Simulation summary

Q: What does PET-OMat-S (machine-learned potential) give for GaSeS (Pmna)?
A: The bulk modulus is 24 GPa.

Task: estimate the MACE-MPA-0 (machine-learned potential) result for Cd2Hg3SSe4 (R3m).
Answer: bulk modulus 40 GPa

Q: What does PBEsol give for CsRbK2OI2 (I4mm)?
A: The bulk modulus is 13 GPa.

Q: What does EAM (force field) give for tetragonal Al2CuTi (P4/mmm) (remark: doubtful: it relaxed to a cell whose proportions differ from the given one's by over 8%)?
A: The bulk modulus is 78 GPa.

Q: What does PBEsol give for MgScYAl (F-43m)?
A: The bulk modulus is 62 GPa.

Task: estimate the PET-OMAD-S (machine-learned potential) result for orthorhombic PbCl2 (at 8 GPa).
Answer: bulk modulus 75 GPa
As measured, PbCl2 (Pnma) has a bulk modulus of 34 GPa (powder, high-pressure XRD equation of state).

Q: What does r²SCAN give for pyrite-type OsSe2?
A: The bulk modulus is 174 GPa.

Task: estimate the PET-OMAD-S (machine-learned potential) result for ZnPbSn2Te4 (P2/m).
Answer: bulk modulus 44 GPa